First-principles data

- hexagonal ZrAgAl (space group #187): MACE-MPA-0 (machine-learned potential) K0 93 GPa
- tetragonal ZrNi2Si2 (space group #139), -1.5% biaxial strain in the (110) plane: PET-OMat-S (machine-learned potential) strain energy 5.354 meV atom⁻¹, ⟨σ∥⟩ (tension positive) -4.196 GPa
- B1 caesium iodide: HSE06 hybrid DFT computed band gap 4.81 eV [expt.: CsI (Pm-3m): band gap 6.4 eV]
- monoclinic K2CaI4 (space group #12): DFT (PBEsol) formation enthalpy -1.70 eV per atom
- tetragonal BeZnGe2As4 (space group #82): HSE06 hybrid DFT lowest zone-centre optic mode frequency (negative when imaginary) 90.58 cm⁻¹
- monoclinic Sn3GeSe4 (space group #8), at 1 GPa: LC-ωPBE computed minimum direct band gap 4.956 eV
- tetragonal Hf3ZrPd2 (space group #99): DFT-LDA DOS within ~0.2 eV of EF 0.702 states/eV per atom
- trigonal SrFe2O6 (space group #162): r2SCAN meta-GGA (remark: not the ground state) mass density 4.422 g/cm3, mean nearest-neighbor separation 1.909 Å, length of lattice vector a 4.862 Å, lattice constant c 5.417 Å, mean bond length between the Fe site and its 6 nearest neighbours 1.835 Å
- trigonal NaScS2 (space group #164): OFR2 atomic volume 19.8 Å3/atom
- orthorhombic GaAl3AsSb3 (space group #38): N12 (remark: without LO-TO splitting) ω_max(Γ) 351 cm⁻¹
- tetragonal AlGa2PBi2 (space group #119): SevenNet-l3i5 (machine-learned potential) atomic volume 28.4 Å3/atom
- orthorhombic RhPt2Zn (space group #65): HSE06 hybrid DFT formation enthalpy -0.39 eV per atom
- VSn2S3Se3 (space group R3), +2.4% biaxial strain in the (0001) plane: HSE06+D3(BJ) atomic volume 22.2 Å3/atom
- tetragonal SnGe2SiSe8 (space group #81): DFT (PBEsol) length of lattice vector a 5.821 Å, lattice constant c 9.733 Å, mass density 4.651 g/cm3, mean nearest-neighbor separation 2.349 Å
- orthorhombic Nb4Mo3Pt (space group #47), +1.5% biaxial strain in the (001) plane: r2SCAN+SOC atomic volume 16.9 Å3/atom
- wolframite-type scandium orthoniobate, +2% biaxial strain in the (001) plane: DFT (PBEsol) computed minimum direct band gap 3.559 eV [expt.: unstrained ScNbO4 (monoclinic wolframite-type, P2/c): band gap 4.8 eV (powder, UV-vis diffuse reflectance)]
- tetragonal GaIn4N5 (space group #87): DFT (PBEsol) formation enthalpy 0.10 eV per atom
- HgZn2SeTe2 (space group Imm2), +1% uniaxial strain along [010], other dimensions held: DFT (PBEsol) (remark: without LO-TO splitting) ω_max(Γ) 191 cm⁻¹
- Ag2Cu2TiSe4 (space group I-42m), on the lattice of Ag2Cu2TiS4: vdW-DF-C09 computed minimum direct band gap 1.621 eV
- monoclinic Zr2TiSnS6Se2 (space group #8): r2SCAN meta-GGA (remark: doubtful: it includes the strain energy of another functional's geometry) formation enthalpy -1.34 eV per atom
- cubic TiPdNiSi (space group #216): r2SCAN+rVV10 formation enthalpy -0.57 eV per atom
- orthorhombic Ba2PbF6 (space group #71): optB88-vdW me* 0.96 m_e
- orthorhombic cobalt monoboride (space group #62), +1.6% biaxial strain in the (001) plane, other dimensions held: HISS lowest zone-centre optic mode frequency (negative when imaginary) 172.4 cm⁻¹
- tetragonal niobium(III) nitride (space group #109), +1.2% biaxial strain in the (001) plane: HSE06 hybrid DFT computed minimum direct band gap 1.110 eV